FeCr<sub>2</sub>S<sub>4</sub> (iron chromium sulfide) (C2/m) by SevenNet-0 (machine-learned potential) => V/N 13.8 Å³ per atom; vs measured: FeCr2S4 (Fd-3m): volume 17.83 Å³/atom (diffraction)
Ba2ZnSeO6 (Fm-3m), +2.4% biaxial strain in the (001) plane by vdW-DF3-opt1 => E(ε) − E(0) 3.993 meV/atom, average in-plane stress (tensile positive) 2.151 GPa
Bi<sub>2</sub>RbCsF<sub>8</sub> (C2) by GGA-PBEsol => polycrystalline shear modulus in the Voigt-Reuss-Hill approximation 20.15 GPa, Hill-averaged Young's modulus 52.79 GPa, ν<sub>H</sub> 0.310, v<sub>L</sub> (polycrystal) 3.556 km/s, speed of sound (shear waves, polycrystal) 1.867 km/s
CrB-type niobium monoboride by optB88-vdW (remark: without LO-TO splitting) => maximum zone-center phonon frequency (no LO-TO splitting) 576 cm⁻¹
Cu<sub>2</sub>SrSiS<sub>4</sub> (I-42m), biaxially strained by +2.4% in the (001) plane by HSE => calculated electronic band gap 2.27 eV; vs measured: unstrained Cu2SrSiS4 (P3121): band gap 3.04 eV (powder, 295 K, diffuse reflectance)
NiTa (P4/mmm) by GGA-PBEsol => lowest ω<sub>opt</sub>(Γ) (< 0 if imaginary) 173.6 cm⁻¹, basal-plane ρ<sub>e</sub>-ph at 300 K 15.42 micro-ohm cm, c-axis electron-phonon resistivity at 300 K 14.83 micro-ohm cm, e-ph coupling constant 0.606, average distance an electron travels between collisions at 300 K 4.308 nm
SnRh<sub>3</sub> (I4/mmm) by rev-vdW-DF2 (remark: doubtful: it includes the strain energy of another functional's geometry) => total-energy difference E − E_P63/mmc 10.29 meV/atom
Cu<sub>2</sub>InSiS<sub>4</sub> (I-42m), constrained to the AuCu<sub>2</sub>SiS<sub>4</sub> lattice by HSEsol+SOC => DOS near E<sub>F</sub> (about ±0.2 eV) 0.217 states/eV per atom
δ′-NbN (P63/mmc), -0.5% biaxial strain in the (11-20) plane by r²SCAN => lowest ω<sub>opt</sub>(Γ) (< 0 if imaginary) 175.4 cm⁻¹
As2Se3 (P-3m1), +1.6% biaxial strain in the (0001) plane by rev-vdW-DF2 (remark: without LO-TO splitting) => maximum zone-center phonon frequency (no LO-TO splitting) 238 cm⁻¹
Ta4AlGe (I422) by HSE => elastic stiffness constant C<sub>33</sub> 352.6 GPa, elastic stiffness constant C<sub>44</sub> 167.2 GPa, ν<sub>H</sub> 0.259, v<sub>L</sub> (polycrystal) 5.217 km/s, speed of sound (shear waves, polycrystal) 2.975 km/s, θ<sub>D</sub>^el 384.1 K
CoPtO<sub>2</sub> delafossite, +2.25% shear deformation between [0001] and [11-20] by r²SCAN => DOS near E<sub>F</sub> (about ±0.2 eV) 0.119 states/eV per atom, free-carrier plasma energy averaged over all directions 4.813 eV, orientationally averaged ρλ figure of merit 22.32 10⁻¹⁶ Ω m², E(ε) − E(0) 1.391 meV/atom, τ<sub>shear</sub> 1.938 GPa
InZnZrHf (I4/mmm), P = 15 GPa by HSE => V/N 17.8 Å³ per atom
PdLaGeP (P4/nmm) by r²SCAN => calculated electronic band gap 0.00 eV
WSc<sub>5</sub>YO<sub>12</sub> (P1), biaxially strained by -2% in the (001) plane by GGA-PBEsol (remark: without LO-TO splitting) => maximum zone-center phonon frequency (no LO-TO splitting) 836 cm⁻¹
LaY2LuO6 (P3m1) by r2SCAN+D3(BJ) => E<sub>f</sub> -3.80 eV/atom
AsCrF<sub>6</sub> (R-3) by HSE => lowest ω<sub>opt</sub>(Γ) (< 0 if imaginary) 81.12 cm⁻¹
In<sub>2</sub>Mg<sub>2</sub>ScBa (P-3m1) by HSE => lowest ω<sub>opt</sub>(Γ) (< 0 if imaginary) 63.93 cm⁻¹
Pt<sub>9</sub>Ti<sub>2</sub>Hf (P-3m1) by GGA-PBEsol => V/N 15.2 Å³ per atom
VHfP (P-62m) by GGA-PBEsol => E<sub>f</sub> -1.07 eV/atom
ordered Zr<sub>0.5</sub>Ti<sub>0.5</sub>Fe (P4/mmm) by GGA-PBEsol => K<sub>0</sub> 188 GPa
Nb<sub>2</sub>Pd<sub>3</sub>O<sub>8</sub> (P-1), constrained to the Cu<sub>3</sub>Nb<sub>2</sub>O<sub>8</sub> lattice by SevenNet-l3i5 (machine-learned potential) (remark: without LO-TO splitting) => maximum zone-center phonon frequency (no LO-TO splitting) 778 cm⁻¹
L21 AlCu<sub>2</sub>Ti, biaxially strained by -1% in the (110) plane by r²SCAN => crystallographic density D<sub>x</sub> 6.356 g/cm³, mean nearest-neighbor separation 2.562 Å, shortest Cu–X distance (X in the first shell) 2.560 Å, d<sub>max</sub> from Cu to its first coordination shell 2.596 Å, strain along the (110) plane normal 0.661 %
La<sub>3</sub>O<sub>2</sub>S (P-3m1) by r²SCAN => V/N 19.7 Å³ per atom
ZrTiY (P3m1) by SevenNet-l3i5 (machine-learned potential) => lowest ω<sub>opt</sub>(Γ) (< 0 if imaginary) 44.13 cm⁻¹
CuNi<sub>3</sub> (P4/mmm) by LDA => E<sub>f</sub> 0.02 eV/atom
Ga<sub>2</sub>FeSi (P6<sub>3</sub>/mmc) by r²SCAN => DOS near E<sub>F</sub> (about ±0.2 eV) 0.364 states/eV per atom
ZnO (P42/mnm), +1.6% uniaxial strain along [001] by B1WC => calculated lowest direct band-gap energy E<sub>dir</sub> 2.228 eV; vs measured: unstrained ZnO (P63mc): band gap 3.4 eV (298 K)
zinc blende indium(III) antimonide, +1.2% [001] uniaxial strain by r²SCAN => crystallographic density D<sub>x</sub> 5.551 g/cm³, mean nearest-neighbor separation 2.843 Å, shortest In–X distance (X in the first shell) 2.843 Å, d<sub>max</sub> from In to its first coordination shell 2.843 Å, strain averaged over the two transverse directions -0.366 %; vs measured: unstrained InSb (zincblende, F-43m): density 5.8 g/cm³ (300 K)
GaAl<sub>2</sub>NiSr<sub>2</sub> (P-6m2) by PBEsol+DMFT => calculated electronic band gap 0.00 eV
β-vanadium(V) oxide (P2<sub>1</sub>/m), +1.2% [100] uniaxial strain by LDA => V/N 10.9 Å³ per atom; vs measured: unstrained V2O5 (Pmmn): volume 12.91 Å³/atom (diffraction)
ordered Al<sub>0.75</sub>Ga<sub>0.25</sub>N (Amm2) by HSE => average distance from Al to its 4 nearest neighbors 1.890 Å